* hexagonal close-packed rhenium, at 10 GPa: PET-MAD-S 1.6 (machine-learned potential) volume 14.2 Å³/atom; vs experiment: Re (P63/mmc) at ambient pressure: volume = 14.71 Å³/atom (diffraction)
* CoRh (R-3m): GGA-PBE volume 12.9 Å³/atom
* CsCl-type AgLi, -2% uniaxial strain along [110]: PET-OMat-S (machine-learned potential) volume 16.1 Å³/atom; vs experiment: unstrained AgLi (Pm-3m): volume = 15.90 Å³/atom (diffraction)
* MnO2Zn (P3m1), -3% biaxial strain in the (0001) plane: SevenNet-l3i5 (machine-learned potential) volume 12.8 Å³/atom
* aluminum monoxycarbide (P-6m2), at 6 GPa: DFT-LDA volume 9.8 Å³/atom
* AsILi4 (I4/mmm): DFT-LDA volume 21.4 Å³/atom
* Fe3K5O6 (I-42d): PBE+U volume 18.8 Å³/atom
* GaB5N4P2 (P3m1): GFN1-xTB (tight binding) volume 10.8 Å³/atom
* Ge2BiGaSe5 (P3m1): DFT-LDA volume 22.3 Å³/atom
* BiMg2Rb2Sb (P4mm), +1% uniaxial strain along [001]: GGA-PBE volume 36.1 Å³/atom
* GeO4RbV (Pna21): PBE+U volume 18.1 Å³/atom
* AsCrPV (P3m1), at 1.5 GPa: r²SCAN volume 13.4 Å³/atom
* ordered In0.5Ga0.5S0.5Se0.5 (P-6m2), -2% uniaxial strain along [0001]: PBE+D3(BJ) volume 24.9 Å³/atom
* Na2Sb4O11 (R-3c): PET-OMat-S+D3(BJ) (machine-learned potential) volume 12.0 Å³/atom
* D022 tantalum trialuminide: EAM (force field) volume 16.8 Å³/atom; vs experiment: volume = 15.75 Å³/atom (293 K, diffraction)
* Ba2ZrSnO6 (Fm-3m): GGA-PBEsol volume 14.3 Å³/atom